{"compound": "Sc2In3GaN6", "space_group": "C2/m, No. 12", "method": "PET-OMAD-S (machine-learned potential)", "minimum optical phonon frequency ω_min at the Γ point (imaginary modes negative) [cm^-1]": 107.1}
{"compound": "ordered CuIn0.5Ga0.5Se2", "space_group": "I-4, No. 82", "method": "r2SCAN meta-GGA", "minimum optical phonon frequency ω_min at the Γ point (imaginary modes negative) [cm^-1]": 60.52}
{"compound": "orthorhombic ruthenium diboride", "system": "-1% biaxial strain parallel to (100)", "method": "DFT (PBEsol)", "minimum optical phonon frequency ω_min at the Γ point (imaginary modes negative) [cm^-1]": 137.2}
{"compound": "Y3SiC", "space_group": "Pm-3m, No. 221", "method": "HSE06 hybrid DFT", "minimum optical phonon frequency ω_min at the Γ point (imaginary modes negative) [cm^-1]": 122.7}
{"compound": "CaTlO6Br", "space_group": "P312", "system": "on the lattice of CaTlO6I", "method": "GAM", "minimum optical phonon frequency ω_min at the Γ point (imaginary modes negative) [cm^-1]": 60.02}
{"compound": "ordered Cd0.5Hg0.5Se0.25S0.75", "space_group": "C2, No. 5", "method": "HSE06 hybrid DFT", "minimum optical phonon frequency ω_min at the Γ point (imaginary modes negative) [cm^-1]": 32.81}
{"compound": "IrAlCu2", "space_group": "P4mm, No. 99", "method": "DFT (PBEsol)", "minimum optical phonon frequency ω_min at the Γ point (imaginary modes negative) [cm^-1]": 134.1, "phonon-limited basal-plane resistivity at 300 K [micro-ohm cm]": 7.156, "c-axis resistivity due to electron-phonon scattering at 300 K [micro-ohm cm]": 18.70, "electron-phonon coupling strength λ": 0.201, "electronic mean free path at T = 300 K [nm]": 15.42}
{"compound": "full-Heusler MnCo2Al", "system": "+1.6% biaxial strain in (001), no Poisson relaxation", "method": "HSE06 hybrid DFT", "remark": "doubtful", "minimum optical phonon frequency ω_min at the Γ point (imaginary modes negative) [cm^-1]": 172.8}
{"compound": "Sn2TiS2Se4", "space_group": "P-3m1, No. 164", "system": "-1.5% biaxial strain parallel to (0001)", "method": "rVV10", "minimum optical phonon frequency ω_min at the Γ point (imaginary modes negative) [cm^-1]": -78.85}
{"compound": "ordered PbSe0.8Te0.2", "space_group": "C2/m, No. 12", "method": "DFT-LDA", "minimum optical phonon frequency ω_min at the Γ point (imaginary modes negative) [cm^-1]": 27.36}
{"compound": "Sc2Se2Te", "space_group": "R3m", "method": "rVV10", "minimum optical phonon frequency ω_min at the Γ point (imaginary modes negative) [cm^-1]": 55.94}
{"compound": "barium difluoride", "space_group": "P-62m, No. 189", "method": "r2SCAN meta-GGA", "minimum optical phonon frequency ω_min at the Γ point (imaginary modes negative) [cm^-1]": 47.17, "mean clamped-ion dielectric constant": 2.469, "n_avg (long-wavelength limit, mean over directions)": 1.571, "birefringence n_∥ − n_⊥ relative to the optic axis": -0.013, "experiment": "BaF2 (Fm-3m): refractive index = 1.42 (at 10000 nm); BaF2 (fluorite, Fm-3m): electronic permittivity = 2.157 (80 K)"}
{"compound": "chalcopyrite magnesium silicon nitride", "method": "PET-MAD-S 1.6+D3(BJ) (machine-learned potential)", "minimum optical phonon frequency ω_min at the Γ point (imaginary modes negative) [cm^-1]": 298.3, "average κ_L at 300 K [W/m-K]": 59.94, "lattice thermal conductivity perpendicular to the c axis at 300 K [W/m-K]": 62.25, "lattice thermal conductivity in the c direction at 300 K [W/m-K]": 55.33, "mean phonon thermal conductivity κ_ph at 300 K, excluding phonon-isotope scattering [W/m-K]": 63.89, "experiment": "MgSiN2 (Pna21): thermal conductivity = 23 W/(m K) (polycrystal, 300 K), thermal conductivity = 21.9 W/(m K) (ceramic)"}
{"compound": "Al3PAsSb", "space_group": "Cm, No. 8", "system": "1.5 GPa", "method": "r2SCAN meta-GGA", "minimum optical phonon frequency ω_min at the Γ point (imaginary modes negative) [cm^-1]": 82.41, "average κ_L at 300 K [W/m-K]": 38.47, "mean phonon thermal conductivity κ_ph at 300 K, excluding phonon-isotope scattering [W/m-K]": 39.06}
{"compound": "Pd3Cd", "space_group": "Pm-3m, No. 221", "method": "PET-MAD-S 1.6 (machine-learned potential)", "minimum optical phonon frequency ω_min at the Γ point (imaginary modes negative) [cm^-1]": 132.2}
{"compound": "EuNiZnAl2", "space_group": "I4mm, No. 107", "method": "r2SCAN meta-GGA", "minimum optical phonon frequency ω_min at the Γ point (imaginary modes negative) [cm^-1]": 109.9}